AlAsHNa (space group P6_3mc), pressurized to 12 GPa by PBEsol+D3(BJ)-ATM -> volume per atom 14.3 Å³/atom
BaKSb (space group P6_3/mmc) by PET-OMAD-S (machine-learned potential) -> volume per atom 37.5 Å³/atom
Al7Mo (space group P2/m) by r²SCAN -> volume per atom 15.6 Å³/atom
GeLi2PbSe4 (space group I-42m) by r²SCAN -> volume per atom 24.0 Å³/atom
Ge2HfO8Ti (space group I-4), pressurized to 8 GPa by PBEsol -> volume per atom 9.5 Å³/atom
INaO3 (space group P6_3) by r²SCAN -> volume per atom 16.6 Å³/atom; vs measured: INaO3 (Pna21): volume = 14.94 Å³/atom (diffraction)
AsLuOZn (space group P4/nmm) by PBEsol -> volume per atom 16.2 Å³/atom
C4SiTaTi2 (space group P3m1), pressurized to 4.5 GPa by HSE12s -> volume per atom 12.2 Å³/atom
zinc-blende SeZn by Stillinger-Weber (force field) -> volume per atom 22.8 Å³/atom; vs measured: volume = 22.76 Å³/atom (diffraction)
hexagonal-diamond Ge (space group P63/mmc), -2% uniaxial strain along [1-100] by Tersoff (force field) -> volume per atom 22.3 Å³/atom; vs measured: unstrained Ge (Fd-3m): volume = 22.64 Å³/atom (298 K, diffraction)
chalcopyrite CuGaTe2, +1.5% uniaxial deformation along [110] by r²SCAN -> volume per atom 27.5 Å³/atom
SrCaSb4 (space group P-1) by HSE06 -> volume per atom 30.8 Å³/atom